DFT results

r2SCAN run on Bi2InPd7Te2 (#139), V_Pd (q = 0) (10-fold site), 24-atom supercell finished: density of electronic states g(E) within roughly 0.4 eV on either side of the Fermi level = 0.417 states/eV per atom
rev-vdW-DF2 run on BiGePt2 (010) surface (#57), 10.9 Å thick film finished: calculated band-gap energy = 0.00 eV
r²SCAN+rVV10 run on PbBiPO5 (P-1) finished: V/N = 14.8 Å³/atom
PBEsol run on Bi2Cd3K2Na2Sb2Zn (#8) finished: calculated band-gap energy = 0.00 eV
PET-OMat-S (machine-learned potential) run on Ru2Te3 (#148) finished: bulk modulus = 59 GPa
r²SCAN+rVV10 run on Rb2CdSe2O6 (R-3m), S substituting for Se, 1 in 6 finished: calculated largest Eg near the Fermi energy = 4.090 eV, calculated energy gap between occupied and unoccupied states = 4.090 eV; vs lab value: undoped Rb2CdSe2O6 (R-3m): band gap 4.75 eV (powder, UV-vis diffuse reflectance)
r²SCAN+rVV10 run on cubic Laves phase Co2Ti, Mo_Co, substituted fraction x = 1/16 finished: substitution energy E_sub = 0.44 eV
PET-OMat-S (machine-learned potential) run on Fe6MnNiPt2 (#99) finished: ΔHf = -0.05 eV atom⁻¹
MACE-MPA-0 (machine-learned potential) run on O3Pb2 (001) surface (#14), 10.8 Å thick film finished: surface energy σ = 0.63 J m⁻²
HSE06 run on NiPt2Ta (100) surface (#59), 4.4 Å thick film (remark: doubtful: it includes the strain energy of another functional's geometry) finished: surface energy σ = 2.19 J m⁻²
r2SCAN run on Hg2Mg2S3Te (P4mm) finished: density of electronic states g(E) within roughly 0.4 eV on either side of the Fermi level = 0.150 states/eV per atom
HSE06 run on Ga3Y4Zn (100) surface (#44), 9.9 Å thick film finished: calculated band-gap energy = 0.00 eV
r2SCAN run on CrV5 (100) surface (#65), 4.1 Å thick film finished: average nearest-neighbor distance = 2.309 Å, extent of the slab's atomic coordinates along the surface normal = 2.204 Å, separation of the closest pair of atoms = 2.197 Å
r2SCAN run on rock-salt OSr (#225), Ti_Sr, substituted fraction x = 1/16 finished: net μ_spin per cell = 2 μ_B, maximum local spin moment = 1.433 μ_B
HISS run on Pd2SnY (10-10) surface (#194), 3.9 Å thick film finished: calculated band-gap energy = 0.00 eV; vs lab value: bulk Pd2SnY (D0_3 (BiF3 type), Fm-3m): band gap 0 eV (a metal, no gap)
PBEsol run on AlBN2 (P3m1) finished: calculated band-gap energy = 4.04 eV